Computed values

Na2MnF4 (space group I4/mmm, #139) by LDA (remark: doubtful) → reciprocal of the direction-averaged inverse hole effective mass 5.001 m₀
AlN, sheet, +1.6% biaxial strain in its plane by GGA-PBE → valence band maximum below the vacuum level 5.31 eV
orthorhombic GeS (space group Pnma), +2.4% biaxial strain in the (100) plane by revPBE → reciprocal of the direction-averaged inverse hole effective mass 0.537 m₀ [expt.: unstrained GeS (orthorhombic layered, Pnma): hole mass = 1.59 m_e (along b, 77 K, ARPES)]
LiGaMo2O8 (space group P-1, #2), (010) biaxial strain, ε = -1.2% by LDA → theoretical VBM–CBM gap 3.38 eV
K2NbBiO6 (space group Fm-3m, #225) by GGA-PBEsol → ΔEf -1.86 eV atom⁻¹
rubidium hexafluoroarsenate (space group R-3, #148), -0.8% uniaxial strain parallel to [0001] by PBE+D3 (remark: doubtful: this method may have relaxed the cell to another structure than the given one) → theoretical VBM–CBM gap 4.41 eV
cubic LAO (space group Pm-3m, #221), -2% uniaxial strain parallel to [001] by MS2 → E(ε) − E(0) 4.313 meV per atom, uniaxial stress (+ tensile, − compressive) -6.290 GPa
DyFePt4 (space group P-6m2, #187) by GGA-PBEsol → volume per atom 17.2 Å^3/atom
Ru3NiGeSi2 (space group Pnma) by GGA-PBE → a 5.096 Å, lattice parameter b 4.068 Å, lattice constant c 17.40 Å
ZrPtS4 (space group C2/m), +1.5% biaxial strain in the (100) plane by PBE+D3(BJ) → E(ε) − E(0) 3.613 meV per atom, average in-plane stress (tensile positive) 1.973 GPa
GaAlN2 (space group Cm), +2.4% biaxial strain in the (001) plane by GGA-PBE → reciprocal of the direction-averaged inverse hole effective mass 0.567 m₀, E(ε) − E(0) 13.62 meV per atom, average in-plane stress (tensile positive) 7.980 GPa
Pb2AlTaO6 (space group P4/mmm, #123), (001) biaxial strain, ε = -0.5% by r²SCAN → volume per atom 12.2 Å^3/atom